First-principles data

compound; symmetry; method; theoretical band gap [eV]; experimental value
hexagonal Cs₂NaFeF₆; No. 166; r²SCAN+U; 3.86; -
IrVO₄; No. 109; HSE06 hybrid DFT; 0.67; -
RbK₄AlO₄; No. 59; r2SCAN meta-GGA; 2.33; -
CuCdBS₃; No. 9; HSEsol; 2.95; -
lanthanum oxybromide; No. 129; HSE06 hybrid DFT; 5.49; band gap = 5.35 eV (powder, diffuse reflectance)
BiZnO₂Cl; No. 99; HSE06 hybrid DFT; 3.27; -
Hf₂As₃PS₄; No. 160; HSE06 hybrid DFT; 0.34; -
ZnAl2Te4; Pc; HSE06 hybrid DFT; 2.52; -
CdAl2SnN4; Pc; HSE06 hybrid DFT; 2.57; -
Cs2Pt3Se4; Fmmm; DD-r²SCANH with spin-orbit coupling; 2.50; -
Ca2Pt2Ag; Immm; r2SCAN meta-GGA; 0.00; -
LiCaBi; No. 216; r²SCAN+rVV10; 1.73; -
ZnGa₂GeAs₄; No. 82; DD-RSH-CAM with spin-orbit coupling; 0.86; -
Cs₂CaCl₄; No. 139; HSEsol; 6.42; -
Mg₂CdSb₂; No. 8; r²SCAN+rVV10; 0.22; -
LuMg₂InTe₅; No. 156; HSE06 hybrid DFT; 0.45; -
PbNi₃O₆; No. 146; r²SCAN+U; 0.71; -
CaF₂·6H₂O; No. 150; an optimally tuned hybrid; 10.51; -
orthorhombic perovskite potassium niobium oxide; -; an optimally tuned hybrid with spin-orbit coupling; 3.90; -
Aurivillius-phase barium bismuth tantalate; No. 139; HSE06 hybrid DFT; 3.42; -
Li₂ZnGeSe₄; No. 82; HSEsol; 2.87; Li2ZnGeSe4 (monoclinic, Pc): band gap = 1.86 eV
Ca₃Mg; No. 221; r2SCAN meta-GGA; 0.00; -
TlBaSe₂; No. 121; r²SCAN+rVV10; 1.49; -
Zn₂GaZr₂N₅; No. 160; evGW0; 3.16; -